crystal, symmetry, system, expt., method, remark, result
Ge3 S1 Se1 Te1 (112̄0), #156, 5.9 Å thick, -, DFT (LDA), -, valence band maximum below the vacuum level 4.87 eV
B27-TiB, -, "Sc_Ti, on 1 of 16 sublattice sites", -, r2SCAN+SOC, -, mean density of states in a window of roughly ±0.4 eV centred on E_F 0.503 states/eV per atom
Hf4 Ir1 Si8 Ti3, #6, -, -, AM05, -, mean density of states in a window of roughly ±0.4 eV centred on E_F 0.458 states/eV per atom
Ge3 Ni4 Pt3 Si1, #156, "Sb_Ge (next to 3 Ni and 3 Pt), 16.7% Sb substitution", -, DFT (r2SCAN), -, mean density of states in a window of roughly ±0.4 eV centred on E_F 0.422 states/eV per atom
Ag2 S1 (010), #63, 14.8 Å thick, -, PBE+D3(BJ), doubtful: it includes the strain energy of another functional's geometry, E_surf 0.42 J/m2
Hf1 O4 Sn1 (100), #65, 10.2 Å thick, -, DFT-PBE, -, EA 6.12 eV
C1 Si2, #44, -, -, non-SCC DFTB (tight binding), doubtful: it relaxed to a cell whose proportions differ from the given one's by over 8%, V/N 14.6 Å3/atom
Li3N-type Na₃N, -, "O_N, 25% O substitution", -, DFT-PBEsol, -, mean density of states in a window of roughly ±0.4 eV centred on E_F 0.126 states/eV per atom
wurtzite GaN (101̄0), #186, 13.8 Å thick, GaN (P63mc): ionisation energy = 7.5 eV (p-type; sum of electron affinity and band gap), DFT-PBEsol, -, valence band maximum below the vacuum level 5.76 eV
Mo3 Sn1, #194, -, -, PET-OMat-S (machine-learned potential), -, ΔH_f 0.16 eV atom⁻¹
Hf1 N4 Ti3, #65, "Bi_Ti (site 1 of 2), on 1 of 12 sublattice sites", -, PW91, -, mean density of states in a window of roughly ±0.4 eV centred on E_F 0.428 states/eV per atom
S2 Sn1 Ta1, #194, "V_Ta×, 32-site supercell, all Δμ = 0 relative to the elemental phases", -, PET-OMAD-S (machine-learned potential), -, formation energy E_f 4.87 eV
Cu3Al4, C2/m, "neutral Al-on-Cu antisite (next to 7 Al and 5 Cu), 35-atom cell", -, DFT-PBE, -, mean outward NN displacement Δr around the defect 0.035 angstrom; maximum atomic displacement in the host lattice 0.172 angstrom
Al1 As1 Ga3 In1 Sb4, #8, -, -, DFT (r2SCAN), -, electron band mass 0.04 mₑ
wurtzite InN, -, "V_In×, 36-site supercell, μ_N at the N-rich limit", -, DFT-PBE, -, formation energy E_f 6.16 eV
C1 Li2 N2 (100), #139, 5.6 Å thick, -, PBE0@PBE, -, calculated band gap 5.10 eV
F3 In1, #167, "Zn_In, on 1 of 8 sublattice sites", -, SevenNet-0 (machine-learned potential), -, ΔE_sub 3.26 eV
WMoSe2S2, P3m1, "Br substituting for S (site 2 of 4), 1 in 12", -, PBEsol0, doubtful, total spin magnetic moment of the cell 1 μ_B; maximum spin magnetic moment on a single atom 0.208 μ_B
As1 Ta1 (110), #109, 6.1 Å thick, -, hybrid DFT (HSE06), -, calculated smallest direct gap 0.181 eV
Mo1 Si2, -, "thin (001)-oriented layer, ≈8 Å thick, Si → Ge substitution at the outermost Si sites", -, DFT-PBEsol, -, work function Φ 4.46 eV
Cd1 Se5 Zn4 (100), #119, 6.0 Å thick, -, DFT (LDA), -, EA 4.09 eV
Co6 Mn1 Pt1, #123, -, -, DFT-PBEsol, -, ΔH_f 0.05 eV atom⁻¹
t-ZrO₂, -, -, "a = 3.592, c = 5.179 Å (diffraction), density = 6.1 g/cm³ (tetragonal)", DFT-PBEsol, -, lattice parameter along the a axis 3.587 angstrom; unit-cell edge length c 5.176 angstrom; ρ_calc 6.145 g/cc; average distance from each atom to its closest neighbor 2.077 angstrom; shortest interatomic distance d_min 2.077 angstrom
Ga4 Ge1 Li4 Si3, #215, -, -, PET-OMat-S (machine-learned potential), -, V/N 17.2 Å3/atom